Q: What does r2SCAN give for trigonal Li2SnN2 (P-3m1, trigonal)?
A: The shear modulus is 98 GPa and the Young's modulus is 234 GPa.

Q: What does r2SCAN+rVV10 give for tetragonal ZnIn2SnP4 (I-42m, tetragonal)?
A: The shear modulus is 38 GPa and the Young's modulus is 97 GPa.

Task: estimate the r2SCAN+rVV10 result for rhombohedral ScSbSe2 (R-3m, rhombohedral).
Answer: shear modulus 19 GPa and Young's modulus 51 GPa

Q: What does r2SCAN+rVV10 give for Ag2TiTeO6 (R3)?
A: The shear modulus is 16 GPa and the Young's modulus is 46 GPa.

Q: What does r2SCAN give for tetragonal ErNi2Si2 (I4/mmm, tetragonal)?
A: The shear modulus is 77 GPa and the Young's modulus is 198 GPa.

Q: What does r2SCAN give for MnSc2O4 (Fd-3m)?
A: The shear modulus is 68 GPa and the Young's modulus is 179 GPa.

Q: What does r2SCAN+rVV10 give for orthorhombic NaAlO2 (Pna2_1, orthorhombic)?
A: The shear modulus is 46 GPa and the Young's modulus is 117 GPa.

Q: What does r2SCAN+rVV10 give for triclinic Re2SeS3 (P-1, triclinic)?
A: The shear modulus is 37 GPa and the Young's modulus is 91 GPa.

Q: What does r2SCAN give for rhombohedral MoB3 (R-3m, rhombohedral)?
A: The shear modulus is 234 GPa and the Young's modulus is 548 GPa.

Task: estimate the PBEsol result for NiAs-type NiBi.
Answer: shear modulus 43 GPa and Young's modulus 114 GPa

Task: estimate the r2SCAN result for CaGeO3 garnet.
Answer: shear modulus 67 GPa and Young's modulus 172 GPa
As measured, CaGeO3 (perovskite, Pnma) has a shear modulus of 109 GPa (isotropic aggregate value).

Task: estimate the r2SCAN result for monoclinic perovskite BiMnO3 (C2/c, monoclinic).
Answer: shear modulus 55 GPa and Young's modulus 144 GPa

Q: What does r2SCAN give for La2WN3 (Immm)?
A: The shear modulus is 82 GPa and the Young's modulus is 210 GPa.

Q: What does r2SCAN give for tetragonal AgCuInGaTe4 (I-4, tetragonal)?
A: The shear modulus is 20 GPa and the Young's modulus is 52 GPa.

Q: What does r2SCAN give for monoclinic BiTa3O9 (P2_1/m, monoclinic)?
A: The shear modulus is 83 GPa and the Young's modulus is 202 GPa.

Q: What does r2SCAN+rVV10 give for orthorhombic BiIn2Se4 (Imma, orthorhombic)?
A: The shear modulus is 9 GPa and the Young's modulus is 26 GPa.

Task: estimate the r2SCAN result for orthorhombic YPtAl (Pnma, orthorhombic).
Answer: shear modulus 37 GPa and Young's modulus 100 GPa

Q: What does r2SCAN give for orthorhombic LaSc2S4 (Pnma, orthorhombic)?
A: The shear modulus is 46 GPa and the Young's modulus is 117 GPa.

Q: What does r2SCAN+rVV10 give for alpha-Al2O3 (R-3c, rhombohedral)?
A: The shear modulus is 167 GPa and the Young's modulus is 412 GPa.
Measurements on Al2O3 (R-3c) find a shear modulus of 163.1 GPa and a Young's modulus of 390 GPa (99.5% Al2O3 ceramic).

Q: What does r2SCAN give for CrVO4-type TiPO4?
A: The shear modulus is 64 GPa and the Young's modulus is 160 GPa.

Task: estimate the r2SCAN result for hexagonal Ba3As2P (P-62m, hexagonal).
Answer: shear modulus 19 GPa and Young's modulus 48 GPa

Q: What does r2SCAN give for ZnSiO3 ilmenite?
A: The shear modulus is 77 GPa and the Young's modulus is 206 GPa.

Q: What does r2SCAN give for RbSrNb2O6 (P4/mmm)?
A: The shear modulus is 112 GPa and the Young's modulus is 282 GPa.

Task: estimate the r2SCAN result for orthorhombic TmNiSi2 (Cmcm, orthorhombic).
Answer: shear modulus 72 GPa and Young's modulus 184 GPa